First-principles data

We ran PBEsol on the (100) surface of LaPt2GeSi (P4/nmm) (8.7 Å film) (remark: doubtful: it includes the strain energy of another functional's geometry) and found that its specific surface energy is 1.3 J/m^2.
When a neutral Ba vacancy in BaSrPt2As2 (P-3m1) (24-atom cell, from the pure elements) is calculated with LDA (remark: doubtful: it includes the strain energy of another functional's geometry), the formation energy E_f is 4.8 eV.
We ran PBE on a neutral Re_W center in WReO6 (tungsten rhenium oxide) (P4/mmm) (32-site supercell) and found that its average DOS within approximately ±0.4 eV of the Fermi level is 0.202 states/eV per atom.
We ran SCAN on 3C-carborundum (F-43m) and found that its V/N is 10 Å³/atom. Experiment gives it a volume of 10.35 Å³/atom (diffraction).
We ran LDA on the (11-20) face of La2Ni2I (lanthanum nickel iodide) (P-6m2) (thickness t = 8.1 Å) and found that its specific surface energy is 1.1 J/m^2.
We ran MACE-MPA-0+D3(BJ) (machine-learned potential) on Se (C2) (remark: doubtful: it relaxed to a cell whose proportions differ from the given one's by over 8%) and found that its V/N is 29 Å³/atom. Experiment gives Se (P21/c) a volume of 28.47 Å³/atom (173 K, diffraction).
When the (001) face of Au-Ag compound AuAg3 (Pmmn) (thickness t = 14.9 Å) is calculated with PBEsol, the specific surface energy is 1.0 J/m^2.
When the (100) face of HfWO4 (hafnium tungsten oxide) (I-4m2) (thickness t = 6.0 Å) is calculated with vdW-DF-cx, the work function is 3.8 eV.
We ran PET-OMat-S (machine-learned potential) on Heusler FeCo2Ge (Fm-3m) and found that its heat of formation is -0.2 eV per atom. When FeCo2Ge (Fm-3m) is measured, the formation enthalpy is -46 kJ/mol, or -0.12 eV per atom (give or take 0.022, at 298 K, by direct synthesis calorimetry).
When the (11-20) surface of Mg2Sb3 (P-3m1) (4.8 Å film) is calculated with PBE+D3(BJ), the average DOS within approximately ±0.2 eV of the Fermi level is 0.627 states/eV per atom.
We ran MS2 on Lu4Al3GaO12 (R3) and found that its hole effective mass m_h* harmonically averaged over directions is 1.681 mₑ.
We ran PBEsol on the (110) face of hieratite (KSF) (thickness t = 8.6 Å) and found that its specific surface energy is 0.2 J/m^2.